Computed values

DFT-r2SCAN predicts that CoV2O6 (I4/mmm) has a net magnetization of 0.00 μ_B/atom. Experiment gives CoV2O6 (P-1) a saturation moment per atom of 0.3222 μB (powder, in a saturating field, 2 K, magnetisation isotherm). r2SCAN+rVV10 gives Cs2AgPdCl5 (P4/mmm) a net magnetization of 0.00 μ_B/atom. r2SCAN+rVV10 gives KV2F6 (Ima2) a net magnetization of 0.56 μ_B/atom. r2SCAN0 predicts that Mg2SiO4 (Cmc2_1) has a net magnetization of 0.00 μ_B/atom. DFT-r2SCAN gives MnAu (Pmn2_1) a net magnetization of 0.00 μ_B/atom. DFT-r2SCAN predicts that Li2ZnGeO4 (Pmn2_1) has a net magnetization of 0.00 μ_B/atom. DFT-r2SCAN gives Na2Mo6O17 (Immm) (remark: the magnetic order is undecided) a net magnetization of 0.02 μ_B/atom. DFT-r2SCAN gives CuCo2O4 (R3m) a net magnetization of 0.00 μ_B/atom.